{"formula": "tetragonal Ti8N5", "sg": "P-4m2, no. 115", "case": "-0.75% biaxial strain in the (100) plane", "xc": "GFN1-xTB (tight binding)", "volume [Å³ per atom]": 11.2}
{"formula": "rhombohedral PbSnO3", "sg": "R32, no. 155", "xc": "DFT-PBEsol", "volume [Å³ per atom]": 14.9, "experimental value": "PbSnO3 (Fd-3m): volume 15.39 Å³/atom (diffraction)"}
{"formula": "Zn4Te3Se", "sg": "Pm-3m", "xc": "DFT-PBEsol", "volume [Å³ per atom]": 21.7}
{"formula": "orthorhombic MgCaO2", "sg": "Ama2, no. 40", "xc": "MACE-MPA-0 (machine-learned potential)", "volume [Å³ per atom]": 15.6}
{"formula": "orthorhombic Ti3SnO4", "sg": "Imm2, no. 44", "xc": "GFN1-xTB (tight binding)", "remark": "doubtful: it relaxed to a cell whose proportions differ from the given one's by over 8%", "volume [Å³ per atom]": 9.6}
{"formula": "orthorhombic Sn2GeSiO8", "sg": "Pmmm, no. 47", "case": "-0.8% uniaxial strain along [100]", "xc": "MACE-MPA-0 (machine-learned potential)", "volume [Å³ per atom]": 10.8}
{"formula": "rhombohedral Ni2Cu3Al2", "sg": "R3m, no. 160", "xc": "DFT-PBEsol", "volume [Å³ per atom]": 11.9}
{"formula": "orthorhombic Pb2ZrTiO6", "sg": "Pmm2, no. 25", "case": "+2% uniaxial strain along [001]", "xc": "DFT-PBE", "volume [Å³ per atom]": 14.5}
{"formula": "Ag11CuSn4", "sg": "Pmm2", "case": "-1.2% biaxial strain in the (001) plane", "xc": "PET-MAD-S 1.6 (machine-learned potential)", "volume [Å³ per atom]": 18.3}
{"formula": "tetragonal HfZr2GeO8", "sg": "P-4m2, no. 115", "case": "at 8 GPa", "xc": "PET-OMAD-S+D3(BJ) (machine-learned potential)", "volume [Å³ per atom]": 10.2}
{"formula": "rhombohedral CdAl", "sg": "R-3m, no. 166", "xc": "PW91", "volume [Å³ per atom]": 20.1}
{"formula": "monoclinic GaAl2N2As", "sg": "Cm, no. 8", "xc": "DFT-PBEsol", "volume [Å³ per atom]": 14.0}
{"formula": "hexagonal Rb2CdHfTe4", "sg": "P-6m2, no. 187", "xc": "PET-OMat-S (machine-learned potential)", "volume [Å³ per atom]": 42.7}
{"formula": "TiW5", "sg": "Cmmm", "case": "at 3 GPa", "xc": "DFT-PBEsol", "volume [Å³ per atom]": 15.5}
{"formula": "trigonal NiZnGa2", "sg": "P-3m1, no. 164", "case": "at 2 GPa", "xc": "DFT-PBEsol", "volume [Å³ per atom]": 15.1}
{"formula": "tetragonal MnCoF4", "sg": "P-4m2, no. 115", "xc": "PBE+U", "volume [Å³ per atom]": 11.6}
{"formula": "Ir2PtNiSi4", "sg": "Pm", "case": "-1% biaxial strain in the (100) plane", "xc": "SevenNet-0 (machine-learned potential)", "volume [Å³ per atom]": 14.1}
{"formula": "theta-TaN", "sg": "P-6m2", "xc": "CHGNet 0.3.0 (machine-learned potential)", "volume [Å³ per atom]": 10.9, "experimental value": "volume 10.78 Å³/atom (diffraction)"}
{"formula": "BiInSe2Te", "sg": "R3m", "xc": "PET-OMAD-S+D3(BJ) (machine-learned potential)", "volume [Å³ per atom]": 26.4}
{"formula": "monoclinic In3GaSe4", "sg": "Pm, no. 6", "case": "-1.2% uniaxial strain along [100]", "xc": "PBE+D3(BJ)", "volume [Å³ per atom]": 27.9}
{"formula": "In2S3", "sg": "R-3c", "case": "+3% biaxial strain in the (11-20) plane", "xc": "DFT-PBEsol", "volume [Å³ per atom]": 22.5, "experimental value": "unstrained In2S3 (R-3c): volume 21.83 Å³/atom (diffraction)"}
{"formula": "Hf2ZrS6", "sg": "P-3m1", "case": "-1.5% biaxial strain in the (0001) plane", "xc": "PET-OMAD-S+D3(BJ) (machine-learned potential)", "volume [Å³ per atom]": 19.9}
{"formula": "hexagonal CdS", "sg": "P63mc, no. 186", "xc": "DFT-PBE", "volume [Å³ per atom]": 26.0, "experimental value": "CdS (F-43m): volume 24.81 Å³/atom (diffraction)"}
{"formula": "rhombohedral Hf3N2", "sg": "R3m, no. 160", "case": "+1.5% biaxial strain in the (0001) plane", "xc": "MACE-MPA-0 (machine-learned potential)", "volume [Å³ per atom]": 14.2}
{"formula": "monoclinic Ru2GeSi", "sg": "P21, no. 4", "xc": "DFT-PBE", "volume [Å³ per atom]": 14.0}
{"formula": "L10 PdZn", "case": "-1.6% uniaxial strain along [001]", "xc": "rVV10", "volume [Å³ per atom]": 14.7, "experimental value": "unstrained PdZn (P4/mmm): volume 14.06 Å³/atom (diffraction)"}
{"formula": "cubic AgCu2In", "sg": "F-43m, no. 216", "case": "at 6 GPa", "xc": "WC", "volume [Å³ per atom]": 14.7}
{"formula": "orthorhombic NbAg", "sg": "Cmmm, no. 65", "xc": "DFT-PBEsol", "volume [Å³ per atom]": 16.9}
{"formula": "rhombohedral NiClBr", "sg": "R3m, no. 160", "xc": "DFT (LDA)", "volume [Å³ per atom]": 19.9}
{"formula": "InGa2AlO6", "sg": "R3", "case": "-1.5% biaxial strain in the (0001) plane", "xc": "MACE-MPA-0+D3(BJ) (machine-learned potential)", "volume [Å³ per atom]": 10.0}
{"formula": "YLu2F9", "sg": "P-3m1", "case": "+1% uniaxial strain along [11-20]", "xc": "SevenNet-l3i5 (machine-learned potential)", "volume [Å³ per atom]": 14.3}
{"formula": "tetragonal HfWO5", "sg": "I4mm, no. 107", "xc": "DFT-r2SCAN", "volume [Å³ per atom]": 19.2}